Simulation summary

Formula  Space group  Method  Remark  Volume [Å^3/atom]  observed
diboron trisulfide-I  -  r2SCAN-L  -  20.8  volume = 20.04 Å³/atom (diffraction)
Cr7C3  Pnma  PBEsol  -  9.1  volume = 9.63 Å³/atom (diffraction)
rhombohedral Sn₄As₃  R3̄m, #166  r2SCAN+D4  -  25.0  volume = 24.76 Å³/atom (diffraction)
Mg2Cu  Fddd  revTPSS  -  17.7  volume = 18.22 Å³/atom (diffraction)
A15 Nb3Ge  Pm-3n  vdW-DF-cx  -  16.7  volume = 17.25 Å³/atom (diffraction)
orthorhombic Be₂(BO₃)(OH)  Pbca, #61  PBEsol  -  8.2  volume = 8.27 Å³/atom (diffraction)
hexagonal Mn₃Ge  P6₃/mmc, #194  revPBE  -  12.4  -
RbPSe6  Pca21  r2SCAN0  -  30.6  volume = 28.92 Å³/atom (293 K, diffraction)
cubic HoIr₂  Fd3̄m, #227  PBE0  -  17.5  volume = 17.60 Å³/atom (diffraction)
monoclinic Cs₂SnP₂Se₆  P2₁/c, #14  PBEsol  -  32.4  volume = 32.97 Å³/atom (293 K, diffraction)
chromite (FeCr₂O₄)  -  PBE+D3  D3 may have made this false  10.3  volume = 10.50 Å³/atom (diffraction)
NaMnF3  Pnma  HSE06+D3  -  12.5  volume = 12.76 Å³/atom (diffraction)